First-principles data

Formula  Space group  Case  lab value  Functional  Remark  Result
SrCuN  P42/mmc, no. 131  -  SrCuN (Pnma): volume = 17.92 Å³/atom (diffraction)  DFT (PBEsol)  -  average volume per atom 17.0 Å^3/atom
Be2Mg2STe3  Pmm2  -  -  HISS  -  average volume per atom 24.9 Å^3/atom
Na2B2ZrO6  R-3m, no. 166  -  -  DFT (PBEsol)  -  lowest ω_opt(Γ) (< 0 if imaginary) -140.7 cm⁻¹; average electronic part of the relative permittivity 3.244; direction-averaged n(0) 1.801; linear birefringence (e-ray index minus o-ray index) -0.171
CaPtGa  P63/mmc  -  CaPtGa (Pnma): volume = 20.14 Å³/atom (diffraction)  MS2  -  average volume per atom 20.9 Å^3/atom
Sc3ZnC  P63/m, no. 176  -  -  MACE-MPA-0 (machine-learned potential)  doubtful; without LO-TO splitting  highest optical phonon frequency at Γ 516 cm⁻¹
YPt3P  P4mm, no. 99  -  -  DFT (PBEsol)  -  formation enthalpy -1.05 eV/atom
Na2ZnPbSeS3  Cm, no. 8  -  -  DFT (PBEsol)  -  formation enthalpy -0.63 eV/atom
FeCo4Mn  P6/mmm, no. 191  -2.4% uniaxial strain parallel to [0001]  -  DFT (PBEsol)  doubtful  DOS within ~0.2 eV of E_F 1.076 states/eV per atom; spin polarization ratio near the Fermi energy -27.14 %; maximum site-projected spin moment 2.611 Bohr magnetons; strain-induced change in total energy 7.797 meV per atom; applied uniaxial stress (σ > 0 for tension) -9.926 GPa
zinc-blende Si0.5Ge0.5  -  under 6 GPa pressure  -  hybrid DFT (HSE06)  -  calculated lowest direct band-gap energy E_dir 3.312 eV
Nb4Mo  I4/m, no. 87  (001)-plane biaxial strain: +1%  -  DFT (PBEsol)  -  DOS within ~0.2 eV of E_F 1.084 states/eV per atom; strain-induced change in total energy 2.536 meV per atom; avg. in-plane stress (+ = tension) 2.698 GPa
Ta5MoCN5  P3m1, no. 156  -  -  SevenNet-0 (machine-learned potential)  -  lowest ω_opt(Γ) (< 0 if imaginary) 46.01 cm⁻¹
ordered ScSb0.2As0.8  Immm, no. 71  -  -  DFT-LDA  -  DOS within ~0.2 eV of E_F 0.163 states/eV per atom